Simulation summary

HSE06@PBE gives SnCdO2 (P21/m) a computed lowest direct band-gap energy E_dir of 1.698 eV.

HSE06 predicts that BN (P-6m2) (+3% uniaxial strain along [1-100]) has a computed lowest direct band-gap energy E_dir of 5.714 eV. Experiment gives BN (hexagonal (layered), P63/mmc) a smallest direct gap of 6.42 eV (film, 300 K, photocurrent excitation spectroscopy).

GW (G₀W₀@r²SCAN) gives ScTiO3 (Pmn21) a computed lowest direct band-gap energy E_dir of 0.827 eV.

LDA predicts that InS (Pnnm) (-1.5% uniaxial strain along [100]) has a computed lowest direct band-gap energy E_dir of 1.636 eV. Experiment gives unstrained InS (orthorhombic, Pnnm) a smallest direct gap of 2.58 eV (single crystal, 10 K, optical absorption).

N12-SX gives WSSe (P3m1) a computed lowest direct band-gap energy E_dir of 1.158 eV. Experimentally, WSSe (alloy, P63/mmc) has an optical gap of 1.77 eV (1 layer, micro-photoluminescence peak).

HSE06+D3(BJ) predicts that C10H7N3 (P-1) (+1.2% biaxial strain in the (010) plane) has a computed lowest direct band-gap energy E_dir of 3.159 eV.

vdW-DF3-opt2 predicts that Zr2N2O (C2/m) has a computed lowest direct band-gap energy E_dir of 2.027 eV.

SCAN gives Sr3In2O5Te (P4/mmm) a computed lowest direct band-gap energy E_dir of 0.600 eV.

HSE06 predicts that Sr6CSeCl6 (P4/mmm) (on the lattice of Sr6CTeCl6) has a computed lowest direct band-gap energy E_dir of 0.196 eV.

LDA predicts that Cs2In3I2Br3 (C2/m) has a computed lowest direct band-gap energy E_dir of 1.759 eV.

M05-2X gives Cd3Zn3Se5Te (P3m1) (+1.6% biaxial strain in the (0001) plane, other dimensions held) a computed lowest direct band-gap energy E_dir of 3.704 eV.

r2SCAN gives pyrite-type SiN2 (-1.2% biaxial strain in the (001) plane) a computed lowest direct band-gap energy E_dir of 6.351 eV.

CAM-B3LYP gives Li2ZnGeS4 (Pmn21) a computed lowest direct band-gap energy E_dir of 6.328 eV. Experimentally, Li2ZnGeS4 (β, monoclinic, Pc) has a band gap of 3.49 eV.

AM05 gives MgGa2Te4 (Ama2) a computed lowest direct band-gap energy E_dir of 0.253 eV.

TASK gives SbAgSe2 (R-3m) a computed lowest direct band-gap energy E_dir of 1.140 eV.

r2SCAN predicts that K2SrCd2Te4 (C2/m) (-2.4% biaxial strain in the (010) plane) has a computed lowest direct band-gap energy E_dir of 1.596 eV.

MVS predicts that KTlAu2I4 (I222) (-2.4% biaxial strain in the (010) plane) has a computed lowest direct band-gap energy E_dir of 3.243 eV.

revPBE0 predicts that GeGaPSe (P3m1) has a computed lowest direct band-gap energy E_dir of 2.223 eV.

RS-DDH gives C17H22O5S (P1) (at 3 GPa) a computed lowest direct band-gap energy E_dir of 5.787 eV.

LDA predicts that C5H10N2O5 (C2/c) has a computed lowest direct band-gap energy E_dir of 4.552 eV.

HSE06 gives Rb2LiAgBr2Cl2 (Pmm2) a computed lowest direct band-gap energy E_dir of 4.448 eV and a median energy of optical transitions of 10.19 eV.

mTASK gives CuCNS (P63mc) (+3.38% shear strain between [0001] and [11-20]) a computed lowest direct band-gap energy E_dir of 3.740 eV. In experiments on CuCNS (rhombohedral beta-CuCNS, R3m), the smallest direct gap is 3.84 eV (film, UV-vis absorption).

SCAN+rVV10 predicts that Sc2CI2 (P-3m1) has a computed lowest direct band-gap energy E_dir of 1.397 eV.

HISS predicts that ordered Al0.5Ga0.5PTe2Se2 (P1) (+0.5% uniaxial strain along [100]) has a computed lowest direct band-gap energy E_dir of 1.762 eV.